DFT results

- LiIr (P6₃/mmc, No. 194): r²SCAN resistivity at 300 K 10.7 μΩ cm
- GeAs2Te2 (C2/m): r2SCAN+rVV10 energy of formation 0.03 eV per atom
- BaOI (R3̄m, No. 166): r²SCAN volume 30.1 Å³ per atom
- Li₄Ga₂Si₂O₉ (P1, No. 1): r²SCAN energy of formation -2.52 eV per atom
- InSiTe3 (R-3): r2SCAN+rVV10 lowest optical vibration 41 cm⁻¹, highest vibration at Γ, with the longitudinal shift 485 cm⁻¹
- α-gallium oxyhydroxide: r²SCAN computed least direct gap 4.00 eV [experiment: GaO(OH) (Pnma): band gap = 4.9 eV (nanostructure, UV-vis absorption)]
- chalcopyrite cadmium tin phosphide (I4̄2d, No. 122): r2SCAN+rVV10 with independent particles and r2SCAN+rVV10's gap, at long wavelengths long-wave birefringence by independent particles 0.024, long-wave refractive index by independent particles 3.31 [experiment: refractive index = 3.1 (chalcopyrite, at 1600 nm)]
- NbS2Br2 (C2/m): optB86b-vdW net moment 0.00 μB per atom